Computed values

DFT (LDA) predicts that YAuNiGe2 (I-4m2) (remark: doubtful: it includes the strain energy of another functional's geometry) has an enthalpy of formation of -0.59 eV/atom.
DFT-PBEsol gives Na3TaSSe3 (R3m) an enthalpy of formation of -0.94 eV/atom.
HISS gives Sr3SiO (Imma) an electron band mass of 0.14 m₀.
hybrid DFT (HSE06) gives RbKAuAs (Ama2) a unit cell dimension a of 6.470 angstrom, a cell parameter along the b axis of 7.687 angstrom, a c lattice constant of 10.30 angstrom, a ρ_calc of 5.142 g cm⁻³ and a mean nearest-neighbour (NN) spacing of 2.983 angstrom.
Hartree-Fock gives InAl2GaAsBi3 (Pm) (at 3 GPa) a volume of 30.0 Å³/atom.
PET-OMat-S (machine-learned potential) predicts that Ga2AlNP2 (Imm2) has a Debye temperature from elastic constants of 503.7 K.
MACE-MPA-0 (machine-learned potential) predicts that Ti2ZnN MAX phase (remark: without LO-TO splitting) has a top zone-centre optical mode of 488 cm⁻¹.
SevenNet-l3i5 (machine-learned potential) predicts that BaCoSiO6 (P312) (remark: not the ground state) has a polycrystalline shear modulus in the Voigt-Reuss-Hill approximation of 26.71 GPa, a Young's modulus E in the Hill approximation of 72.35 GPa, a single-crystal elastic constant C11 of 141.9 GPa, a single-crystal elastic constant C12 of 79.83 GPa, a single-crystal elastic constant C13 of 56.06 GPa and a single-crystal elastic constant C33 of 99.62 GPa.
PBEsol+SOC predicts that YTiBr2Cl4 (P1) has a net magnetization of 0.12 μB per atom.
r2SCAN+SOC predicts that MnCoS2 (P-4m2) has a DOS near EF (about ±0.2 eV) of 0.581 states/eV per atom.
DFT (LDA) gives ordered LiHgP0.5Sb0.5 (R3m) (-1.5% uniaxial strain along [1-100]) a lowest zone-center optical phonon frequency (negative if imaginary) of 24.98 cm⁻¹.
PET-OMat-S (machine-learned potential) predicts that Ir2CuPtAl4 (C222) has a volume of 14.1 Å³/atom.
hybrid DFT (HSE06) predicts that MgVGe (P4/nmm) (at 6 GPa) has a calculated energy gap of 0.00 eV.
SevenNet-0 (machine-learned potential) predicts that Pd4CuGaAs (P4/mmm) has a volume of 15.5 Å³/atom.
DFT-PBEsol gives ScVO4 (P2/c) (at 3 GPa) a calculated energy gap of 1.84 eV. As measured, ScVO4 (I41/amd) at ambient pressure has an optical gap of 3.49 eV (77 K, lowest band of the luminescence excitation spectrum).
MACE-MPA-0+D3(BJ) (machine-learned potential) gives In3AsS3 (Cm) (+4.5% uniaxial strain along [001], other dimensions held) a total energy per atom referenced to zero strain of 9.399 meV atom⁻¹ and a uniaxial stress (tension positive) of 2.319 GPa.